Simulation summary

Hf2IrPtCu2Al2 (#115) by GGA-PBEsol => volume 15.3 Å³ per atom
YFe2Ga2C (yttrium iron gallium carbide) (#123) by r²SCAN => volume 13.4 Å³ per atom
1T-WS2 (P-3m1) by r²SCAN+D3(BJ) => volume 17.9 Å³ per atom [experiment: WS2 (R3m): volume 17.74 Å³/atom (diffraction)]
delta′-niobium nitride (#194), (11-20) plane strained biaxially by +0.5% by HSE => volume 10.5 Å³ per atom [experiment: unstrained NbN (P63/mmc): volume 10.55 Å³/atom (diffraction)]
AlN (aluminum nitride) (#216), uniaxial strain ∥ [001]: +1.5% by MEAM (force field) => volume 10.4 Å³ per atom [experiment: unstrained AlN (P63mc): volume 10.43 Å³/atom (diffraction)]
ZnHg3S4 (zinc mercury sulfide) (#38) by HSE => volume 25.6 Å³ per atom
AgSc3As2Se2 (#115) by SevenNet-l3i5 (machine-learned potential) => volume 28.7 Å³ per atom
Hf2NbAs (hafnium niobium arsenide) (#123) by r²SCAN => volume 18.9 Å³ per atom
RbCsGaF5 (rubidium cesium gallium fluoride) (#47) by PBEsol+D3 => volume 19.8 Å³ per atom
MoF5 (molybdenum pentafluoride) (#15) by BEEF-vdW => volume 15.2 Å³ per atom [experiment: MoF5 (C2/m): volume 14.65 Å³/atom (diffraction)]
InGa5N6 (indium gallium nitride) (#156) by r²SCAN => volume 12.0 Å³ per atom
Li2Ga2STe3 (#5) by GGA-PBEsol => volume 26.6 Å³ per atom